Computed values

We ran DFT (LDA) on cubic Tl$_2$TeCl$_6$ in Fm$\bar{3}$m (+1% uniaxial strain along [001]) and found that its volume per atom is 25.8 Å^3/atom. In the lab, unstrained Tl2TeCl6 (Fm-3m) shows a volume of 28.68 Å³/atom (diffraction). When tetragonal HfV$_2$SnO$_8$ in I$\bar{4}$2m is calculated with PBE+U, the magnetic moment per atom is 0.17 Bohr magnetons per atom. When trigonal Sn$_2$S$_2$SeTe in P3m1 (-1.5% uniaxial strain along [0001]) is calculated with revPBE+D3(BJ), the computed E$_{gap}$ is 0.00 eV. We ran r2SCAN0 on tetragonal BaSrTiSnO$_6$ in P4$_2$/mmc (remark: doubtful: the cells may differ in a second way, such as a distortion that only some of them made, so their differences needn't come from the stated change) and found that its computed E$_{gap}$ is 5.34 eV.